{"compound": "FrIrF6", "space_group": "R-3", "method": "r2SCAN+rVV10", "volume [Å³/atom]": 17.4}
{"compound": "KYS2", "space_group": "R-3m", "system": "-1% equibiaxial strain in (11-20)", "method": "PET-OMAD-S (machine-learned potential)", "volume [Å³/atom]": 24.6, "expt.": "unstrained KYS2 (R-3m): volume = 25.54 Å³/atom (293 K, diffraction)"}
{"compound": "FeRh4", "space_group": "I4/m", "method": "DFT-PBEsol", "remark": "not the ground state", "longitudinal speed of sound in a polycrystal [km/s]": 6.124, "transverse speed of sound in a polycrystal [km/s]": 3.436, "elastic Debye temperature [K]": 482.2}
{"compound": "zircon-type yttrium orthovanadate", "system": "applied [001]–[100] shear of +4.5%", "method": "MACE-MPA-0+D3(BJ) (machine-learned potential)", "lowest optical phonon at the zone centre (negative if imaginary) [cm⁻¹]": 101.5}
{"compound": "Ti2Te", "space_group": "P63/mmc", "method": "r2SCAN+SOC", "formation energy [eV/atom]": -0.33}
{"compound": "LiBaSH", "space_group": "P4/nmm", "method": "DFT-PBEsol", "bulk modulus [GPa]": 35}
{"compound": "RuCuAl4", "space_group": "R-3m", "method": "MACE-MPA-0 (machine-learned potential)", "bulk modulus [GPa]": 101}
{"compound": "Fr2NbOF5", "space_group": "I4mm", "system": "-1.5% [100] uniaxial strain", "method": "DFT-PBEsol", "static dielectric constant": 7.6}
{"compound": "WNi3", "space_group": "Pm-3m", "method": "OFR2", "formation energy [eV/atom]": 0.12}
{"compound": "Hf3TaP", "space_group": "Pm-3m", "method": "DFT-PBEsol", "calculated band gap [eV]": 0.00}
{"compound": "Ti5Ga", "space_group": "Cmmm", "system": "+3% [001] uniaxial strain", "method": "DFT-PBEsol", "density of states within about 0.2 eV of the Fermi level [states/eV per atom]": 1.294, "energy relative to the unstrained cell [meV/atom]": 3.639, "uniaxial stress, positive in tension [GPa]": 2.313}
{"compound": "Rh7Ga", "space_group": "Fm-3m", "system": "+2.4% uniaxial strain along [001], other dimensions held", "method": "DFT-HSE06", "calculated band gap [eV]": 0.00}